DFT results

Within LDA, Sr2PdZn in R3m is found to have a computed band gap of 0.00 eV. tetragonal TaIrZn2 in No. 119 was studied in HSE06, where its computed band gap equals 0.45 eV. Mo3WSe4S4 in Cm was studied in r²SCAN+D3(BJ)-ATM, where its computed band gap equals 1.01 eV. Within HSEsol, tetragonal InAl4PSb4(100) surface in No. 82 (14.4 Å film) is found to have a computed band gap of 0.89 eV. Within r²SCAN, tetragonal HfIr2In(100) surface in No. 139 (4.3 Å film) is found to have a computed band gap of 0.00 eV. Within PBEsol, orthorhombic In3B2PAs4(010) surface in No. 44 (7.6 Å film) is found to have a computed band gap of 0.00 eV. Within PBEsol+DMFT, a slab model of the (001) surface of MgScNi (about 8 Å thick (on the ordered crystal's own axes), with Zn for the outermost Mg) is found to have a computed band gap of 0.00 eV. Within optPBE-vdW, monoclinic YTe2 in No. 12 is found to have a computed band gap of 0.00 eV. In the lab, bulk CdS (P63mc) shows a band gap of 2.58 eV (at 1.3 K). rhombohedral cadmium(II) sulfide(11-20) surface in No. 160 (6.2 Å film) was studied in r²SCAN+D3(BJ), where its computed band gap equals 2.35 eV. The (11-20) surface of Mg2Pd4AuBi in R-3m (9.1 Å film) was studied in HSE12s, where its computed band gap equals 0.00 eV. The (100) surface of SrYSe2F in P4/nmm (8.1 Å film) was studied in HISS, where its computed band gap equals 1.80 eV. ZnSnP2O8 in C2/m was studied in PBEsol, where its computed band gap equals 2.65 eV.